Computed values

Within HSE06, wurtzite InAs [P63mc] is found to have a theoretical E_g of 0.0 eV. In the lab, InAs (wurtzite, P63mc) shows a band gap of 0.48 eV (nanostructure, 10 K, polarized photocurrent spectroscopy).

Within PBEsol, Ca2NCl [R-3m] (-2% uniaxial strain along [0001]) is found to have a theoretical E_g of 2.2 eV.

Ru₂PtNi [P4/mmm, no. 123] ([100] axis strained uniaxially by +1.2%) was studied in PET-OMat-S (machine-learned potential), where its atomic volume equals 14 A^3/atom.

Ga₃Al₃As₅Sb [Cm, no. 8] ((001) plane strained biaxially by +1%) was studied in HSE06@PBE, where its theoretical E_g equals 1.2 eV.

A nanosheet of MoReS₄ (biaxial strain ε_∥ = -1.5%) was studied in MACE-MPA-0 (machine-learned potential), where its E(ε) − E(0) equals 8.772 meV/atom and its average in-plane stress σ_2D (+ tensile, − compressive) equals -3.176 N/m.

Within PBE, Fe₃Cu₂Zn₈ [I-42m, no. 121] is found to have a magnetization M of 0.2 Bohr magnetons per atom.

zinc blende aluminium nitride was studied in r²SCAN, where its theoretical E_g equals 3.9 eV. When it is measured, the band gap is 5.34 eV (zinc blende, indirect).

Sn₂GeSi₅ [Cm, no. 8] was studied in LAK (remark: doubtful: it includes the strain energy of another functional's geometry), where its ΔH_f equals 0.2 eV/atom.

Within PBE, breithauptite (nickel monoantimonide) [P6₃/mmc, no. 194] is found to have a DOS within ~0.2 eV of E_F of 0.514 states/eV per atom and an average electron speed at the Fermi level of 6.567 10⁵ m/s.

MgSb2O6 [P42/mnm] (+1.5% biaxial strain in the (001) plane) was studied in PBE, where its E(ε) − E(0) equals 4.285 meV/atom and its direction-averaged in-plane stress σ_ip (positive for tension) equals 4.129 GPa.

Within PBEsol, L11 CoPt (ferromagnetic (10-11) planes stacked antiferromagnetically) is found to have an atomic volume of 13 A^3/atom. Experiment gives CoPt (P4/mmm) a volume of 13.34 Å³/atom (diffraction).

Within HSE06@PBE, TaNbO5 [Pm] (-1% uniaxial strain along [100]) is found to have a theoretical E_g of 3.7 eV.

Within PET-OMat-S (machine-learned potential), Pt2Zn3 [P63/mmc] is found to have a lowest Γ-point phonon frequency excluding acoustic modes (imaginary reported as negative) of 42.39 cm-1.

A-type Y2O3 [P-3m1] was studied in PBE, where its atomic volume equals 14 A^3/atom. In experiments on Y2O3 (Ia-3), the volume is 14.91 Å³/atom (diffraction).

Within r²SCAN, BiGe₂SbTe₅ [P3m1, no. 156] is found to have a theoretical E_g of 0.5 eV.

Cu₂GaAlO₄ [P-3m1, no. 164] was studied in HSE06, where its theoretical minimum vertical band gap equals 4.095 eV.

Within r²SCAN, barium dihydride (BaH₂) [P4₂/mnm, no. 136] is found to have a ΔH_f of -0.5 eV/atom. When BaH2 (α, PbCl2 type, Pnma) is measured, the formation enthalpy is -172 kJ/mol (298 K).

Within PBE, Al₂AsBi [P3m1, no. 156] is found to have a density ρ of 4.995 g cm⁻³, an average nearest-neighbour interatomic distance of 2.569 angstrom, an a-axis length of 4.282 angstrom, a lattice parameter c of 7.076 angstrom and a mean bond length between the Bi site and its 4 nearest neighbours of 2.715 angstrom.

Within SevenNet-0 (machine-learned potential), Ta2O5 [Cmmm] (+4.5% uniaxial strain along [100]) is found to have an atomic volume of 14 A^3/atom. Experimentally, unstrained Ta2O5 (Pmmm) has a volume of 12.73 Å³/atom (diffraction).

Ta₃NbIr₈ [P3m1, no. 156] (lattice parameters set to Ta₃NbCo₈ values) was studied in PBEsol, where its average nearest-neighbour interatomic distance equals 2.442 angstrom and its mean bond length between the Ir site and its 6 nearest neighbours equals 2.357 angstrom.

GeAs₂S₂Te₂ [Imm2, no. 44] was studied in PBE, where its a-axis length equals 5.441 angstrom, its b equals 5.663 angstrom, its lattice parameter c equals 12.47 angstrom, its density ρ equals 4.684 g cm⁻³ and its average nearest-neighbour interatomic distance equals 2.478 angstrom.

VW2 [Fmmm] (+1.6% biaxial strain in the (001) plane) was studied in MACE-MPA-0 (machine-learned potential), where its atomic volume equals 16 A^3/atom.

Within PBEsol, Zr2FeCu3 [R-3m] (on the lattice of Zr2FePt3) is found to have a magnetization M of 0.1 Bohr magnetons per atom.

Within r²SCAN, ZrCu [Pm-3m] (remark: doubtful) is found to have a magnetization M of 0.4 Bohr magnetons per atom.

Within LDA, SiCO₄ [Cmmm, no. 65] (at 15 GPa) (remark: doubtful) is found to have a theoretical minimum vertical band gap of 2.105 eV.

Within LDA, wurtzite aluminium antimonide ((0001) plane strained biaxially by +0.75%) is found to have an a-axis length of 4.353 angstrom, a lattice parameter c of 7.090 angstrom, a density ρ of 4.245 g cm⁻³, an average nearest-neighbour interatomic distance of 2.663 angstrom, a minimum first-shell distance around Sb of 2.663 angstrom and a d_max from Sb to its first coordination shell of 2.664 angstrom. In experiments on unstrained AlSb (F-43m), the density is 4.28 g/cm³.

Within SCAN, Pt₂Pd₂GeSn [Pmmm, no. 47] is found to have a DOS within ~0.2 eV of E_F of 0.267 states/eV per atom.

iridium disulphide (IrS₂) [P-3m1, no. 164] was studied in optB88-vdW, where its theoretical E_g equals 0.0 eV. Experiment gives IrS2 (Pnma) an optical gap of 0.9 eV (298 K).

Within LDA, CuI [P4/nmm] (+1% uniaxial strain along [110]) (remark: without LO-TO splitting) is found to have a maximum zone-center phonon frequency (no LO-TO splitting) of 181 cm-1. When unstrained CuI (F-43m) is measured, the highest zone-centre phonon is 133 cm⁻¹ (single crystal, 80 K, Raman).

Within EAM (force field), CoAg3Cu2 [P4mm] (at 3 GPa) is found to have an atomic volume of 14 A^3/atom.

A nanosheet of MoReSe₄ was studied in PBE, where its work function φ equals 4.3 eV.

Within BLYP, Zr2VRu3Si3 [Amm2] (+2% biaxial strain in the (001) plane, other dimensions held) is found to have a DOS within ~0.2 eV of E_F of 0.620 states/eV per atom, a spin polarization near the Fermi level of 26.82 % and a largest local magnetic moment (spin contribution) of 1.095 μB.